First-principles data

Calculations on hexagonal Li3As (trilithium arsenide) in P63/mmc, #194 (fixed Li3Sb cell) with LDA yield a theoretical energy band gap of 0.78 eV.
With PBEsol, we obtain for monoclinic CoPtNi2Si4 in Pm, #6 (uniaxial [100] strain of -0.8%) an atomic volume of 12.5 Å^3/atom.
With revPBE, we obtain for NaAuRe2O8 in I-4 (on the lattice of CuAuRe2O8) a theoretical energy band gap of 1.19 eV.
Calculations on monoclinic Au3Ag2In2Sn3 in Pm, #6 with r²SCAN yield an atomic volume of 22.7 Å^3/atom.
Calculations on W2MoReTe8 in Pm (+1.6% uniaxial strain along [100]) with PBE+D3(BJ) yield a distance from W to its farthest first-shell neighbor of 2.871 Å and a mean strain normal to the load axis of -0.514 %.
With rev-vdW-DF2, we obtain for cubic TiV2 in Fd-3m, #227 (uniaxial [111] strain of +0.75%) a DOS near E_F (about ±0.2 eV) of 2.669 states/eV per atom.
With PBEsol, we obtain for wurtzite boron nitride ((11-20) biaxial strain, ε = +1.6%) an a-axis lattice constant of 2.571 Å, a cell length c of 4.273 Å, a theoretical density of 3.402 g/cm^3, an average nearest-neighbor distance of 1.566 Å, a shortest N nearest-neighbour distance of 1.566 Å and a distance from N to its farthest first-shell neighbor of 1.601 Å. In experiments on unstrained BN (wurtzite, P63mc), a = 2.55 Å (300 K) and the density is 3.487 g/cm³.
Calculations on a two-dimensional (2D) nanosheet of TaSe2 (tantalum(IV) selenide) (fixed MoSe2 cell) with r²SCAN yield a DOS near E_F (about ±0.2 eV) of 0.862 states/eV per atom.
With HSE06@PBE, we obtain for orthorhombic LiC in Immm, #71 ((001) biaxial strain, ε = +3%) a theoretical energy band gap of 4.72 eV.
With PET-OMAD-S (machine-learned potential), we obtain for wurtzite BeTe in P63mc an E_form of -0.35 eV per atom.
With PBEsol, we obtain for tetragonal TiTa3Co8 in P-4m2, #115 ((001) biaxial strain, ε = -2%) an atomic volume of 11.8 Å^3/atom.
Calculations on trigonal LuF3 (lutetium(III) fluoride) in P-3m1, #164 (uniaxial [0001] strain of -3.6%) with SevenNet-0 (machine-learned potential) yield a lowest zone-centre optic mode frequency (negative when imaginary) of 72.92 cm-1.
Calculations on SiGe in P3m1 (at 3 GPa) with Tersoff (force field) yield an atomic volume of 20.6 Å^3/atom.
With r²SCAN, we obtain for orthorhombic MgZnHgTe3 in Imm2, #44 ((001) biaxial strain, ε = +1%) a m_h* (harmonic average over directions) of 0.248 m0, a ΔE vs. the undeformed cell of 0.985 meV atom⁻¹ and an average in-plane stress (σ_xx + σ_yy)/2 (tensile > 0) of 0.463 GPa.
Calculations on trigonal SnSSe in P-3m1, #164 with r²SCAN yield a theoretical energy band gap of 0.00 eV. Experiment gives SnSSe (alloy, P-3m1) a band gap of 1.59 eV (nanostructure, diffuse reflectance).
Calculations on tetragonal LaGeAs in I-4m2, #119 with PBE yield an E_form of -0.79 eV per atom.